First-principles data

r2SCAN meta-GGA gives AlSc2N3 (space group C2/m) (C2/m order with 44% unlike pairs) a density of 4.218 g/cm³, a mean distance to the nearest neighbour of 2.148 Å, a lattice constant a of 16.01 Å, a lattice constant b of 3.088 Å, a lattice constant c of 5.357 Å and a β of the conventional cell of 109.1 °.
EAM (force field) gives TaWCo6 (space group P-6m2) (remark: without LO-TO splitting) a highest zone-center phonon of 299 cm-1.
GGA-PBEsol predicts that Li2InGaO4 (space group P2/m) has an electron effective mass of 0.35 m_e.
PET-OMat-S (machine-learned potential) gives rhombohedral AgBiSe2 (space group R-3m) a volume of 25.2 Å³/atom. Experimentally, it has a volume of 24.77 Å³/atom (diffraction).
GGA-PBE gives FeNiB2 (space group Amm2) (+0.75% uniaxial strain along [100]) a lattice constant a of 3.018 Å, a lattice constant b of 2.903 Å, a lattice constant c of 7.335 Å, a density of 7.036 g/cm³, a mean distance to the nearest neighbour of 1.966 Å and a shortest distance from Fe to its first shell of neighbours of 2.114 Å.
PBE+D3(BJ) predicts that ordered Mg0.5Zn0.5Cl2 (space group P2/m) has a bulk modulus of 24 GPa.
r2SCANh gives Zn3SeTe2 (space group C222) (remark: doubtful: it includes the strain energy of another functional's geometry) an energy relative to the I-4m2 order of -0.375 meV/atom.
PBE+D3(BJ) gives AuCu9Ga2 (space group P3m1) (-0.8% biaxial strain in the (0001) plane) a calculated band gap of 0.00 eV.
GGA-PBE predicts that rock-salt ScN (-1.5% biaxial strain in the (001) plane) has a density of 4.362 g/cm³, a mean distance to the nearest neighbour of 2.221 Å, a shortest distance from N to its first shell of neighbours of 2.221 Å, a longest distance from N to its first shell of neighbours of 2.274 Å and a strain normal to the (001) plane of 0.841 %. As measured, unstrained ScN (cubic, Fm-3m) has a density of 4.21 g/cm³ (theoretical (fully dense) density).
MACE-MPA-0 (machine-learned potential) predicts that Hf3MoNb2N6 (space group P-3m1) has a shear modulus (Hill average) of 95.32 GPa, a Young's modulus (Hill average) of 255.2 GPa, an elastic constant C11 of 399.4 GPa, an elastic constant C12 of 201.2 GPa, an elastic constant C13 of 214.2 GPa and an elastic constant C33 of 322.7 GPa.
AM05 predicts that Bi2FeAlO6 (space group C2/m) has a formation energy of -1.59 eV/atom.
GGA-PBEsol predicts that a freestanding sheet of TiS2 (on the lattice of TiSe2) (remark: without LO-TO splitting) has a highest zone-center phonon of 358 cm-1.